Within AM05, SnSi5Ge6 (space group C2) (+3% uniaxial strain along [010]) is found to have a hole eff. mass (directional harmonic avg.) of 0.104 m_e, a strain energy of 6.300 meV/atom and a stress along the uniaxial loading direction (positive for tension) of 3.059 GPa.

Experiment gives CoFe (Pm-3m) a volume of 11.66 Å³/atom (diffraction). rhombohedral CoFe (space group R-3m) was studied in PET-OMat-S (machine-learned potential), where its V/N equals 11.3 A^3/atom.

Within DFT (PBE), trigonal ordered Cd0.25Zn0.75S0.5Se0.5 (space group P3m1) (at 8 gigapascals) is found to have a lowest optical-branch frequency at the BZ center (negative for an imaginary mode) of 21.68 1/cm.

In experiments on HfO2 (P21/c), the band gap is 6.0 eV (monoclinic, approximate). m-HfO2 was studied in DFT (PBE), where its theoretical VBM–CBM gap equals 4.03 eV.

Within DFT (PBEsol), rhombohedral YGaAl2O6 (space group R32) (remark: without LO-TO splitting) is found to have a highest optical phonon frequency at Γ of 772 1/cm.

Within SevenNet-l3i5 (machine-learned potential), tetragonal Ti4Co5Pt (space group P4/mmm) ((001)-plane biaxial strain: +3%, cell clamped out of plane) is found to have a strain energy of 24.40 meV/atom and an average in-plane normal stress (+ tensile, − compressive) of 9.425 GPa.

In the lab, unstrained CdTe (F-43m) shows a shear modulus of 13.9 GPa (polycrystal) and a Young's modulus of 36.5 GPa (polycrystal, 298 K, hot-pressed Irtran). cubic CdTe (space group Fm-3m) (in the SnTe lattice) was studied in DFT (PBEsol), where its density of states at the Fermi level equals 0.582 states/eV per atom, its average Fermi velocity equals 4.587 10⁵ m/s, its shear modulus (VRH average) equals 13.25 GPa, its VRH-averaged elastic modulus E equals 34.05 GPa, its stiffness matrix element C11 equals 41.77 GPa and its stiffness matrix element C12 equals 18.65 GPa.

Within PET-MAD-S 1.6 (machine-learned potential), trigonal MoTi2N3 (space group P-3m1) is found to have a shear modulus (VRH average) of 135.0 GPa, a VRH-averaged elastic modulus E of 347.3 GPa, a stiffness matrix element C11 of 438.3 GPa, a stiffness matrix element C12 of 157.8 GPa, a stiffness matrix element C13 of 214.2 GPa and a stiffness matrix element C33 of 385.1 GPa.

Experimentally, In0.8Ga0.2As (alloy, F-43m) has a highest zone-centre phonon of 250 cm⁻¹ (far-infrared reflectivity). Within DFT (PBEsol), In4GaAs5 (space group R3m) (remark: without LO-TO splitting) is found to have a highest optical phonon frequency at Γ of 246 1/cm.

RuPd2Pt3Si3 (space group Amm2) was studied in DFT (PBEsol), where its N(E) within ~0.2 eV of EF equals 0.450 states/eV per atom.

Within DFT (PBE), hexagonal ordered NiAs0.5Sb0.5 (space group P-6m2) (at 4 gigapascals) is found to have a lattice constant a of 3.777 angstrom, a cell parameter along the c axis of 5.060 angstrom, a theoretical density of 8.344 g/cc, a mean distance to the closest neighbouring atom of 2.469 angstrom, a minimum first-shell coordination distance d_min of As of 2.493 angstrom and a largest As–ligand distance in the first coordination shell of 2.493 angstrom.

In the lab, unstrained MgO (Fm-3m) shows a volume of 9.31 Å³/atom (296 K, diffraction). MgO (biaxial ε∥ = +0.8%, (111) plane) was studied in DFT (PBEsol), where its V/N equals 9.5 A^3/atom.

Within rSCAN, trigonal NbMo2 (space group P-3m1) (biaxial ε∥ = +2.4%, (0001) plane) is found to have a N(E) within ~0.2 eV of EF of 0.526 states/eV per atom.

Within SCAN, rutile VO2 is found to have a N(E) within ~0.2 eV of EF of 0.461 states/eV per atom, a spin polarization P close to the Fermi level of 100 % and a maximum local spin moment of 1.135 μB.

trigonal AlB2N3 (space group P3m1) was studied in vdW-DF-cx (remark: doubtful: the average over energy may be far from the value at the Fermi level itself, and can even change the other way), where its N(E) within ~0.4 eV of EF equals 0.180 states/eV per atom.

ScMnAl2O6 (space group Pc) was studied in PBE+U, where its E_f equals -3.12 eV per atom.